Crystal  Space group  System  experiment  Method  Remark  Result
Sn2PtS4Se2  -  2D sheet, ε_biax = +1.6% in plane  -  DFT (PBE)  -  mean NN distance 2.514 angstrom; thickness excluding van der Waals radii 2.968 angstrom; smallest first-neighbour distance of selenium 2.541 angstrom; d_max from Se to its first coordination shell 2.739 angstrom
orthorhombic CaTiO2Cl2  Pmm2, orthorhombic  -  -  PBE+D3(BJ)  -  theoretical density 2.880 g cm⁻³; mean NN distance 2.192 angstrom; a 3.413 angstrom; b-axis length 3.839 angstrom; c-axis lattice parameter 8.398 angstrom; average distance from the Ca site to its 6 nearest neighbors 2.424 angstrom
monoclinic ordered Hf0.8Ti0.2N  C2/m, monoclinic  -  -  PET-OMAD-S (machine-learned potential)  -  bulk modulus 238 GPa
rhombohedral Sn2PbSi  R3m, rhombohedral  +2% [0001] uniaxial strain  -  r2SCAN meta-GGA  -  mean density of states in a window of roughly ±0.2 eV centred on EF 0.102 states/eV per atom; E_strained − E_unstrained 3.162 meV per atom; stress along the uniaxial loading direction (positive for tension) 1.544 GPa
BN  P63/mmc  -1% biaxial strain in the (0001) plane  -  non-SCC DFTB+LJ (tight binding)  doubtful  reciprocal of the direction-averaged inverse hole effective mass 0.928 mₑ
BaSrHf2O6  P4/mmm  -0.8% biaxial strain in the (110) plane  -  DFT (PBEsol)  -  volume per atom 13.9 Å^3/atom
monoclinic Ta2O5  C2/m, monoclinic  (001) plane strained biaxially by -0.5%  unstrained Ta2O5 (Pmmm): volume = 12.73 Å³/atom (diffraction)  optB88-vdW  -  volume per atom 13.3 Å^3/atom
K2MnPI  Ima2  spins ferromagnetic  -  r2SCAN meta-GGA  -  computed bandgap 1.01 eV